Calculated properties

Crystal, Symmetry, Method, B_0 [GPa], experiment
Cu3AgAl3, P1, DFT-PBEsol, 123, -
Pt6Cu5Al, Cmmm, DFT-PBEsol, 224, -
Ni3CoTi4Si4, Pm, PET-OMat-S (machine-learned potential), 168, -
FeCo3Rh4As8, Cm, PET-OMat-S (machine-learned potential), 149, -
GaMg4Ba5, P4/mmm, DFT-PBEsol, 19, -
Ga3PtSr, Cmcm, MACE-MPA-0 (machine-learned potential), 51, -
PbSiGe6, I-4, GFN1-xTB (tight binding), 66, -
Cu2Ni2Ru, R-3m, SevenNet-0 (machine-learned potential), 164, -
ZnSnSSe, P3m1, rVV10, 29, -
LaAuIn3, Fmm2, DFT-PBEsol, 74, -
TlPbCsBr6, P312, SevenNet-0 (machine-learned potential), 14, -
RbCs3Te2Cl8Br4, P-4m2, PET-MAD-S 1.6 (machine-learned potential), 12, -
Mo2Ti3C5, C2/m, DFT-PBEsol, 310, -
Ba2RhAuN, P4/mmm, DFT-PBEsol, 69, -
Cd6MgZnS8, Pm, PET-OMat-S (machine-learned potential), 55, -
Sc2C3N6, C2/m, MACE-MPA-0 (machine-learned potential), 142, -
B1 YTe, -, rev-vdW-DF2, 66, "bulk modulus = 67 GPa (powder, high-pressure energy-dispersive XRD)"
ScLu3Ge4, Cm, DFT-r2SCAN, 92, -
Si5Ge2CSn2, Cm, MACE-MPA-0 (machine-learned potential), 68, -
ZnCo2Si, Cmmm, SevenNet-0 (machine-learned potential), 230, -
Bi2GaZr3Ta2Hf, Amm2, MACE-MPA-0 (machine-learned potential), 108, -
In4Al2P3As3, R3, PET-OMAD-S (machine-learned potential), 64, -
Bi2Ca3NaH, Immm, DFT-PBEsol, 37, -
Sc3Ga, Pm-3m, DFT-PBEsol, 69, -
Sc2Te3, R-3, DFT-r2SCAN, 40, -
Al2In6Sb3P3As2, Cm, PET-OMAD-S+D3(BJ) (machine-learned potential), 58, -
SnRhCoSc, Pmmm, DFT-PBEsol, 156, -
Pb2Sn2Au2Sr3, Cm, MACE-MPA-0 (machine-learned potential), 34, -
InMg3O, Pm-3m, DFT-PBEsol, 70, -
NiCo4Rh2Ir, I4/mmm, MACE-MPA-0 (machine-learned potential), 234, -
In2AlFe3Co6, Immm, DFT-PBEsol, 193, -
Al4PN3, Pm-3m, PET-OMAD-S (machine-learned potential), 186, -